[GGA-PBEsol] cubic intermetallic Ni2AuSn [Fm-3m]: formation energy per atom = -0.1 eV per atom
[OFR2] monoclinic tin tantalum niobium oxide (SnTaNbO6) [Cm]: formation energy per atom = -2.5 eV per atom
[GGA-PBEsol] cubic intermetallic Co2CuAl [Fm-3m]: net spin moment = 0.3 μ_B/atom
[HSE06 hybrid DFT] tetragonal lanthanum lutetium phosphide (LaLuP2) [P4/mmm]: theoretical energy band gap = 0.0 eV
[rVV10] hexagonal boron nitride: volume = 9 Å3/atom; vs measured: volume 9.04 Å³/atom (diffraction)
[r2SCAN meta-GGA] tetragonal lanthanum cobalt phosphide (LaCoP) [I41md], (001) biaxial strain, ε = +0.8%: volume = 19 Å3/atom
[GGA-PBEsol] rhombohedral ordered Cd0.4Zn0.6S0.2Te0.8 [R3m]: volume = 28 Å3/atom
[GGA-PBEsol] tetragonal intermetallic Pt2CoAl3 [P4/mmm], under uniaxial strain of +0.75% in the [110] direction (remark: without LO-TO splitting): maximum zone-center phonon frequency (no LO-TO splitting) = 348 cm-1